{"formula": "Ti3VO8", "sg": "No. 8", "xc": "DFT (PBE)", "maximum local spin moment [μ_B]": 0.701}
{"formula": "monoclinic InGaO3", "sg": "No. 12", "case": "under biaxial strain of +1.5% in the (010) plane", "xc": "DFT (PBEsol)", "effective mass of electrons [mₑ]": 0.20}
{"formula": "Ba2TiSnO6", "sg": "No. 25", "case": "+1.6% [001] uniaxial strain", "xc": "rigid-ion Morse (force field)", "remark": "doubtful", "mean atomic volume [Å³ per atom]": 14}
{"formula": "GaVC2", "sg": "No. 156", "case": "+4.5% [0001] uniaxial strain", "xc": "DFT (PBEsol)", "mean transverse normal strain [%]": -0.961}
{"formula": "dirubidium molybdate", "sg": "No. 12", "case": "+3% [100] uniaxial strain", "xc": "DFT (PBE)", "maximum distance from O to its first-shell neighbors [Å]": 1.787, "mean transverse normal strain [%]": -0.868}
{"formula": "tetrataenite (NiFe)", "case": "+3% (110) biaxial strain, out-of-plane dimension fixed", "xc": "DFT (PBE)", "magnetic moment per atom [μB/atom]": 1.6, "lab value": "unstrained Fe0.5Ni0.5 (alloy, Fm-3m): saturation moment per atom 1.65 μB (magnetisation)"}
{"formula": "thorium oxide", "sg": "No. 225", "xc": "HSEsol", "computed minimum direct band gap [eV]": 6.168, "lab value": "band gap 5.4 eV (fluorite (cubic), single crystal, spectroscopic ellipsometry)"}
{"formula": "ZrGe2SiO8", "sg": "No. 47", "xc": "DFT (PBE)", "computed energy gap [eV]": 1.2}
{"formula": "CuBiO2", "sg": "No. 99", "xc": "PBE+D3(BJ)", "mean atomic volume [Å³ per atom]": 14}
{"formula": "SnGe2Si3N8", "sg": "No. 5", "xc": "DFT (PBEsol)", "remark": "doubtful", "orientationally averaged effective hole mass (harmonic average) [mₑ]": 1.307}
{"formula": "B3InP4", "sg": "No. 115", "xc": "MACE-MPA-0 (machine-learned potential)", "single-crystal elastic constant C44 [GPa]": 33.40, "Hill-averaged Poisson ratio": 0.329, "empirically estimated Vickers hardness [GPa]": 6.269, "polycrystalline longitudinal sound velocity [km s⁻¹]": 6.456, "v_t (polycrystal) [km s⁻¹]": 3.259, "Debye temperature from elastic constants [K]": 447.2}
{"formula": "CaCl2", "sg": "Fm-3m", "case": "+1% biaxial strain in the (001) plane", "xc": "SevenNet-l3i5+D3(BJ) (machine-learned potential)", "E_strain [meV atom⁻¹]": 1.614, "mean in-plane stress σ_∥ (positive = tensile) [GPa]": 1.028}
{"formula": "MgMn6Sn6", "sg": "P6/mmm", "xc": "PET-OMat-S (machine-learned potential)", "mean atomic volume [Å³ per atom]": 18}
{"formula": "PbGaSnH", "sg": "P3m1", "xc": "DFT-LDA", "heat of formation [eV per atom]": 0.1}
{"formula": "Se", "sg": "Pm-3m", "case": "started as Pm-3m", "xc": "r²SCAN+D4", "electronic DOS in a window of about ±0.2 eV centered on the Fermi energy [states/eV per atom]": 0.461, "Fermi-surface average of v_F [10⁵ m/s]": 16.76}
{"formula": "BaFeCoAs2", "sg": "No. 119", "case": "under biaxial strain of -1.2% in the (100) plane", "xc": "MACE-MPA-0 (machine-learned potential)", "E_strain [meV atom⁻¹]": 2.583, "mean in-plane stress σ_∥ (positive = tensile) [GPa]": -1.775}